Calculated properties

r²SCAN gives TiMn2S4 (Cm) (absolute temperature 300 K) a phonon thermal conductivity of 1.9 W/(m·K), a lattice thermal conductivity without isotope scattering of 1.9 W/(m·K), a lattice thermal conductivity at a grain size of 100 nm of 1.5 W/(m·K), a lattice contribution to the thermal diffusivity of 0.91 mm²/s, a constant-volume heat capacity of 2.08 MJ/(m³ K) and an anharmonic phonon linewidth as a percentage of phonon frequency (weighted by heat capacity) of 4.6.
r²SCAN gives NiCoSi4 (P4/mmm) (absolute temperature 600 K) (remark: metallic, and in good metals electrons carry most of the heat; by r2SCAN, their part is 120 W/(m K) at 300 K; the lattice part leaves out scattering by electrons, so may be too high) a phonon thermal conductivity of 18 W/(m·K), a lattice thermal conductivity without isotope scattering of 18 W/(m·K), a lattice thermal conductivity at a grain size of 100 nm of 14 W/(m·K), a lattice contribution to the thermal diffusivity of 5.7 mm²/s, a constant-volume heat capacity of 3.13 MJ/(m³ K) and an anharmonic phonon linewidth as a percentage of phonon frequency (weighted by heat capacity) of 0.97.
r²SCAN predicts that BiZn2VO6 (P-1) (at 300 K) has a phonon thermal conductivity of 1.8 W/(m·K), a lattice thermal conductivity without isotope scattering of 1.8 W/(m·K), a lattice thermal conductivity at a grain size of 100 nm of 1.4 W/(m·K), a lattice contribution to the thermal diffusivity of 0.71 mm²/s, a constant-volume heat capacity of 2.49 MJ/(m³ K) and an anharmonic phonon linewidth as a percentage of phonon frequency (weighted by heat capacity) of 4.0.
r²SCAN+U predicts that CrBa2O4 (P21/c) (absolute temperature 300 K) has a phonon thermal conductivity of 0.91 W/(m·K), a lattice thermal conductivity without isotope scattering of 0.91 W/(m·K), a lattice thermal conductivity at a grain size of 100 nm of 0.85 W/(m·K), a lattice contribution to the thermal diffusivity of 0.45 mm²/s, a constant-volume heat capacity of 2.02 MJ/(m³ K) and an anharmonic phonon linewidth as a percentage of phonon frequency (weighted by heat capacity) of 7.2.
r²SCAN gives Al4InCuSe8 (C2) (absolute temperature 300 K) a phonon thermal conductivity of 5.2 W/(m·K), a lattice thermal conductivity without isotope scattering of 5.3 W/(m·K), a lattice thermal conductivity at a grain size of 100 nm of 2.5 W/(m·K), a lattice contribution to the thermal diffusivity of 3.4 mm²/s, a constant-volume heat capacity of 1.53 MJ/(m³ K) and an anharmonic phonon linewidth as a percentage of phonon frequency (weighted by heat capacity) of 1.3.
r²SCAN gives CuNbP2O8 (P21/m) (absolute temperature 300 K) a lattice thermal conductivity along the a axis of 3.3 W/(m·K), a LTC along the b-axis of 4.1 W/(m·K) and a lattice thermal conductivity along [001] of 3.1 W/(m·K).
r²SCAN gives ZnPtTeO6 (P-31c) (at 300 K) a phonon thermal conductivity of 10 W/(m·K), a lattice thermal conductivity without isotope scattering of 10 W/(m·K), a lattice thermal conductivity at a grain size of 100 nm of 6.2 W/(m·K), a lattice contribution to the thermal diffusivity of 3.7 mm²/s, a constant-volume heat capacity of 2.68 MJ/(m³ K) and an anharmonic phonon linewidth as a percentage of phonon frequency (weighted by heat capacity) of 1.3.
r²SCAN+rVV10 predicts that ErCsS2 (R-3m) (absolute temperature 300 K) has a lattice thermal conductivity along the a axis of 4.7 W/(m·K), a LTC along the b-axis of 4.7 W/(m·K) and a lattice thermal conductivity along [001] of 3.1 W/(m·K).
r²SCAN+rVV10 predicts that TeSe5 (C2) (absolute temperature 300 K) has a phonon thermal conductivity of 1.6 W/(m·K), a lattice thermal conductivity without isotope scattering of 1.6 W/(m·K), a lattice thermal conductivity at a grain size of 100 nm of 1.2 W/(m·K), a lattice contribution to the thermal diffusivity of 1.1 mm²/s, a constant-volume heat capacity of 1.43 MJ/(m³ K) and an anharmonic phonon linewidth as a percentage of phonon frequency (weighted by heat capacity) of 2.6.
r²SCAN+rVV10 gives AmI2 (P21/c) (absolute temperature 300 K) a phonon thermal conductivity of 0.64 W/(m·K), a lattice thermal conductivity without isotope scattering of 0.64 W/(m·K), a lattice thermal conductivity at a grain size of 100 nm of 0.52 W/(m·K), a lattice contribution to the thermal diffusivity of 0.61 mm²/s, a constant-volume heat capacity of 1.05 MJ/(m³ K) and an anharmonic phonon linewidth as a percentage of phonon frequency (weighted by heat capacity) of 3.4.
r²SCAN predicts that TiCr3GaSe8 (R3m) (absolute temperature 600 K) has a phonon thermal conductivity of 4.0 W/(m·K), a lattice thermal conductivity without isotope scattering of 4.0 W/(m·K), a lattice thermal conductivity at a grain size of 100 nm of 2.3 W/(m·K), a lattice contribution to the thermal diffusivity of 2.1 mm²/s, a constant-volume heat capacity of 1.86 MJ/(m³ K) and an anharmonic phonon linewidth as a percentage of phonon frequency (weighted by heat capacity) of 1.6.
r²SCAN+U gives Bi2NiAlO6 (R3) (at 600 K) a lattice thermal conductivity along the a axis of 2.3 W/(m·K), a LTC along the b-axis of 2.3 W/(m·K) and a lattice thermal conductivity along [001] of 2.0 W/(m·K).
r²SCAN+rVV10 gives Rh2Te2IBr (Cm) (absolute temperature 600 K) a phonon thermal conductivity of 3.1 W/(m·K), a lattice thermal conductivity without isotope scattering of 3.1 W/(m·K), a lattice thermal conductivity at a grain size of 100 nm of 2.5 W/(m·K), a lattice contribution to the thermal diffusivity of 2.0 mm²/s, a constant-volume heat capacity of 1.54 MJ/(m³ K) and an anharmonic phonon linewidth as a percentage of phonon frequency (weighted by heat capacity) of 2.6.
r²SCAN gives AlCdNaF6 (Pnma) (absolute temperature 300 K) a lattice thermal conductivity along the a axis of 1.4 W/(m·K), a LTC along the b-axis of 3.3 W/(m·K) and a lattice thermal conductivity along [001] of 1.5 W/(m·K).
r²SCAN predicts that bct Fe3B (absolute temperature 300 K) (remark: metallic, and in good metals electrons carry most of the heat; the lattice part leaves out scattering by electrons, so may be too high) has a phonon thermal conductivity of 10 W/(m·K), a lattice thermal conductivity without isotope scattering of 10 W/(m·K), a lattice thermal conductivity at a grain size of 100 nm of 6.6 W/(m·K), a lattice contribution to the thermal diffusivity of 2.9 mm²/s, a constant-volume heat capacity of 3.53 MJ/(m³ K) and an anharmonic phonon linewidth as a percentage of phonon frequency (weighted by heat capacity) of 0.89.
r²SCAN+rVV10 gives 4H-SnS2 (P63mc) (absolute temperature 300 K) a lattice thermal conductivity along the a axis of 16 W/(m·K), a LTC along the b-axis of 16 W/(m·K) and a lattice thermal conductivity along [001] of 1.9 W/(m·K). Measurements on SnS2 (P-3m1) find a thermal conductivity of 3.45 W/(m K) (nanostructure, 16 nm, in the basal plane, 295 K, microfabricated thermoelectric measurement platform).
r²SCAN predicts that ZnCdGe2P4 (I-4) (absolute temperature 600 K) has a phonon thermal conductivity of 8.7 W/(m·K), a lattice thermal conductivity without isotope scattering of 8.9 W/(m·K), a lattice thermal conductivity at a grain size of 100 nm of 3.9 W/(m·K), a lattice contribution to the thermal diffusivity of 4.6 mm²/s, a constant-volume heat capacity of 1.90 MJ/(m³ K) and an anharmonic phonon linewidth as a percentage of phonon frequency (weighted by heat capacity) of 1.5.
r²SCAN predicts that In6Ba11O3 (I4/mcm) (absolute temperature 300 K) (remark: metallic, and in good metals electrons carry most of the heat; the lattice part leaves out scattering by electrons, so may be too high) has a lattice thermal conductivity along the a axis of 0.61 W/(m·K), a LTC along the b-axis of 0.61 W/(m·K) and a lattice thermal conductivity along [001] of 0.65 W/(m·K).
r²SCAN predicts that InCu2BS4 (I-4) (absolute temperature 600 K) has a lattice thermal conductivity along the a axis of 2.0 W/(m·K), a LTC along the b-axis of 2.0 W/(m·K) and a lattice thermal conductivity along [001] of 2.0 W/(m·K).
r²SCAN gives YCa3As3 (P213) (absolute temperature 600 K) a phonon thermal conductivity of 1.3 W/(m·K), a lattice thermal conductivity without isotope scattering of 1.3 W/(m·K), a lattice thermal conductivity at a grain size of 100 nm of 1.2 W/(m·K), a lattice contribution to the thermal diffusivity of 0.78 mm²/s, a constant-volume heat capacity of 1.64 MJ/(m³ K) and an anharmonic phonon linewidth as a percentage of phonon frequency (weighted by heat capacity) of 3.0.
r²SCAN predicts that Ta2Ni3S8 (Pbam) (at 600 K) has a lattice thermal conductivity along the a axis of 3.3 W/(m·K), a LTC along the b-axis of 2.3 W/(m·K) and a lattice thermal conductivity along [001] of 17 W/(m·K).
r²SCAN+U gives MoSiP3O11 (R-3c) (at 300 K) a lattice thermal conductivity along the a axis of 4.2 W/(m·K), a LTC along the b-axis of 4.2 W/(m·K) and a lattice thermal conductivity along [001] of 4.1 W/(m·K).
r²SCAN+U gives MnKF4 (P21/c) (absolute temperature 300 K) a lattice thermal conductivity along the a axis of 0.85 W/(m·K), a LTC along the b-axis of 1.4 W/(m·K) and a lattice thermal conductivity along [001] of 1.5 W/(m·K).
r²SCAN gives triclinic W2La2O9 (absolute temperature 300 K) a phonon thermal conductivity of 1.8 W/(m·K), a lattice thermal conductivity without isotope scattering of 1.8 W/(m·K), a lattice thermal conductivity at a grain size of 100 nm of 1.6 W/(m·K), a lattice contribution to the thermal diffusivity of 0.77 mm²/s, a constant-volume heat capacity of 2.34 MJ/(m³ K) and an anharmonic phonon linewidth as a percentage of phonon frequency (weighted by heat capacity) of 3.0.